With MACE-MPA-0 (machine-learned potential), we obtain for Ti₆CON (P4₂nm) a V/N of 12.6 Å³ per atom.
Calculations on ZrCuGeAs (P4/nmm) with r²SCAN yield a V/N of 16.7 Å³ per atom.
Calculations on ordered Pt₃Ge₁.₅Si₀.₅ (Amm2) with GGA-PBEsol yield a V/N of 15.7 Å³ per atom.
With r²SCAN, we obtain for FePtCu₂ (I-4m2) a V/N of 12.8 Å³ per atom.
Calculations on La3Pd4Ga4 (Immm) with HSE yield a V/N of 21.6 Å³ per atom.
Calculations on beta-cristobalite SiO₂ (I-42d) with WC yield a V/N of 13.8 Å³ per atom. Experiment gives SiO2 (P3221) a volume of 12.55 Å³/atom (diffraction).
With r²SCAN, we obtain for ordered HgSe₀.₅Te₀.₅ (P3m1) a V/N of 32.7 Å³ per atom.
Calculations on VCo₆Ge₆ (P6/mmm) with PET-OMat-S (machine-learned potential) yield a V/N of 12.9 Å³ per atom.
Calculations on Mo2Co3Rh3 (Pm) with GGA-PBEsol yield a V/N of 12.6 Å³ per atom.
With GGA-PBEsol, we obtain for YTaO₄ (I4₁/amd) a V/N of 14.5 Å³ per atom. In the lab, YTaO4 (P2/c) shows a volume of 12.21 Å³/atom (diffraction).
Calculations on alpha-NbPt₃ with PET-MAD-S 1.6 (machine-learned potential) yield a V/N of 15.7 Å³ per atom. In the lab, NbPt3 (P21/m) shows a volume of 15.35 Å³/atom (diffraction).
Calculations on Zr₅TaGe₄ (P4/m) with GGA-PBEsol yield a V/N of 18.4 Å³ per atom.
Calculations on GdRhSi (Pnma) with SevenNet-l3i5 (machine-learned potential) yield a V/N of 18.6 Å³ per atom.
With PET-OMat-S (machine-learned potential), we obtain for TlNiGaF₆ (P312) a V/N of 16.7 Å³ per atom.
Calculations on Mo₂Mn₃Co (R-3m) with AM05 yield a V/N of 11.9 Å³ per atom.
With r²SCAN, we obtain for ordered Al₁.₅Ga₂.₅C₃ (Pm) (remark: doubtful: two programs disagree under PBEsol) a V/N of 12.0 Å³ per atom.
With AM05, we obtain for GaAl₃P₂As₂ (Amm2) a V/N of 21.9 Å³ per atom.
With r²SCAN, we obtain for Sr2CuO3 (Immm) a V/N of 14.5 Å³ per atom. In experiments on it, the volume is 14.54 Å³/atom (diffraction).
With GFN1-xTB (tight binding), we obtain for ZrSe (I4₁md) a V/N of 22.1 Å³ per atom.
Calculations on CdSe (C2) with GGA-PBEsol yield a V/N of 24.9 Å³ per atom. Experiment gives CdSe (P63mc) a volume of 28.05 Å³/atom (diffraction).
Calculations on Y2PSe (Cmcm) with r²SCAN yield a V/N of 23.7 Å³ per atom.
Calculations on MgCd4S3Se2 (Cm) with r²SCAN yield a V/N of 26.3 Å³ per atom.
Calculations on Sr4Zn (I4/mmm) with HSE yield a V/N of 45.7 Å³ per atom.
With WC, we obtain for Ga₂ScAlO₆ (R3) a V/N of 10.0 Å³ per atom.
With GGA-PBEsol, we obtain for Na₃LiC₂O₆ (P-6m2) a V/N of 12.1 Å³ per atom.
With PET-MAD-S 1.6 (machine-learned potential), we obtain for WSnF₅ (C2/c) a V/N of 14.8 Å³ per atom.
Calculations on Ca2MgRh2 (P4/mbm) with GGA-PBEsol yield a V/N of 20.7 Å³ per atom.
Calculations on VWSi₄ (P4/mmm) with PET-MAD-S 1.6 (machine-learned potential) yield a V/N of 12.8 Å³ per atom.
With PET-MAD-S 1.6 (machine-learned potential), we obtain for Pd7Sn7Pb (Pm) a V/N of 20.5 Å³ per atom.
Calculations on Sc₂CuS (Cmcm) with r2SCAN+D3(BJ)-ATM yield a V/N of 17.5 Å³ per atom.
With GGA-PBEsol, we obtain for Fe3CoNi (R3m) (remark: not the ground state) a V/N of 10.6 Å³ per atom.
With r²SCAN, we obtain for Sc2IrNi2Pt (C2/m) a V/N of 15.1 Å³ per atom.